formula & space group & system & theory & remark & result & lab value \\
\hline
ordered Hf$_{0.5}$Ti$_{0.5}$O$_2$ & #119 & - & LDA & - & a-axis lattice constant 3.850 Å; unit cell dimension c 9.954 Å; volumetric mass density 6.535 g/cm^3; ⟨d$_{NN}$⟩ 1.963 Å; d$_{min}$(O–first shell) 1.953 Å; maximum distance from O to its first-shell neighbors 2.122 Å & Hf0.5Ti0.5O2 (Pbcn): density 7.21 g/cm³ \\
PdPtSe$_2$ & #160 & at the lattice parameters of PdPtTe$_2$ & LDA & - & electronic density of states near the Fermi level (within about 0.2 eV) 0.591 states/eV per atom; Fermi velocity averaged over the Fermi surface 5.456 10⁵ m/s & - \\
Na2PdI6 (sodium palladium iodide) & No. 225 & - & PET-OMat-S (machine-learned potential) & - & softest optical mode frequency at q = 0 (negative if unstable) -68.06 cm^-1 & - \\
In$_3$BP$_2$As$_2$ & #6 & - & PBE & - & cell volume per atom 24 Å3/atom & - \\
spinel cadmium indate & - & - & LAK & doubtful: it includes the strain energy of another functional's geometry & formation enthalpy -1.9 eV/atom & - \\
wurtzite MgO & P63mc & - & HSE06@PBE & - & calculated minimum direct band gap 4.991 eV & MgO (Fm-3m): band gap 7.8 eV \\
Ti$_3$SiO$_8$ & #12 & under biaxial strain of -2% in the (001) plane & HSEsol & - & calculated minimum direct band gap 3.147 eV & - \\
ordered Al$_{0.25}$In$_{0.75}$N & #8 & - & HSE06 & - & calculated minimum direct band gap 1.554 eV & - \\
Ruddlesden–Popper bilayer strontium ruthenate & #139 & - & r2SCAN & - & net spin moment 0.3 μB per atom & - \\
CdZnSSe & #156 & under biaxial strain of +1% in the (0001) plane & PBE & - & energy relative to the unstrained structure 1.247 meV per atom; average in-plane stress (tensile positive) 0.903 GPa & - \\
HfCr$_8$B$_{12}$ & #71 & - & PBE & - & largest atomic spin magnetic moment 0.010 Bohr magnetons & - \\
Fe2PtNi5 & Pmmm & -3.6% biaxial strain in the (100) plane & PET-OMat-S (machine-learned potential) & - & energy relative to the unstrained structure 26.21 meV per atom; average in-plane stress (tensile positive) -10.12 GPa & - \\
TaMoCo$_6$ & #187 & under biaxial strain of -0.75% in the (0001) plane & EAM (force field) & - & cell volume per atom 12 Å3/atom & - \\
zinc indate & #62 & +2.4% [100] uniaxial strain, lateral dimensions fixed & MACE-MPA-0 (machine-learned potential) & - & energy relative to the unstrained structure 5.366 meV per atom; tension-positive uniaxial stress 5.252 GPa & - \\
GdNi$_3$B & #221 & - & PBEsol & - & formation enthalpy -0.4 eV/atom & - \\
TiNbVSi$_6$ & #3 & - & PBEsol & - & cell volume per atom 14 Å3/atom & - \\
RuPbS4 & Cmmm & - & PBE & - & electronic density of states near the Fermi level (within about 0.2 eV) 0.924 states/eV per atom & - \\
VO2 & - & sheet & r2SCAN & - & electronic density of states near the Fermi level (within about 0.2 eV) 0.519 states/eV per atom; near-E$_F$ spin polarization 100 %; largest atomic spin magnetic moment 0.840 Bohr magnetons & - \\
ordered HfS$_{1.2}$Se$_{0.8}$ & #8 & under biaxial strain of -2% in the (001) plane & SevenNet-0+D3(BJ) (machine-learned potential) & - & energy relative to the unstrained structure 8.086 meV per atom; average in-plane stress (tensile positive) -2.954 GPa & - \\
HfTiTaN$_3$ & #156 & - & PET-MAD-S 1.6 (machine-learned potential) & - & cell volume per atom 11 Å3/atom & - \\
AlB$_7$N$_8$ & #8 & - & r2SCAN+D3(BJ) & - & d$_{min}$(B–first shell) 1.387 Å; maximum distance from B to its first-shell neighbors 1.505 Å & - \\
MnWSb$_2$ & #164 & under an applied pressure of 3 GPa & PBE & - & net spin moment 0.8 μB per atom & - \\
rock-salt germanium monosulfide & #225 & - & rSCAN & - & cell volume per atom 19 Å3/atom & GeS (Pnma): volume 20.48 Å³/atom (diffraction) \\
ordered InTe$_{0.5}$Se$_{0.5}$ & #8 & ε_[100] = -2.4%, uniaxial & HSE06@PBE & - & calculated minimum direct band gap 0.872 eV & - \\
Zr$_3$N & #167 & under biaxial strain of -1.5% in the (0001) plane & LDA (VWN) & doubtful: it includes the strain energy of another functional's geometry & energy relative to the unstrained structure 0.154 meV per atom & - \\
Na$_2$Ba$_2$H$_3$F$_3$ & #115 & - & mBJ & doubtful & reciprocal of the direction-averaged inverse hole effective mass 3.342 m_e & - \\
LaMn2F8 & I-42m & - & PBE+U & - & net spin moment 0.8 μB per atom & - \\
Ti5Si3C & P63/mcm & +0.5% biaxial strain in the (0001) plane & CHGNet 0.3.0 (machine-learned potential) & - & cell volume per atom 14 Å3/atom & - \\
InBPSb & #156 & - & LAK & - & formation enthalpy 0.0 eV/atom & - \\
rock-salt germanium selenide & #225 & - & GW (G₀W₀@PBE) & doubtful: the gap is so narrow that the bands may be crossed or inverted & calculated minimum direct band gap 0.114 eV & GeSe (Pnma): smallest direct gap 1.15 eV (single crystal, room-temperature absorption) \\
NaBiSSe & #160 & - & PBE & doubtful & reciprocal of the direction-averaged inverse hole effective mass 0.790 m_e & - \\
CoPSe$_3$ & #148 & - & vdW-DF-cx & - & electronic density of states near the Fermi level (within about 0.2 eV) 0.356 states/eV per atom & - \\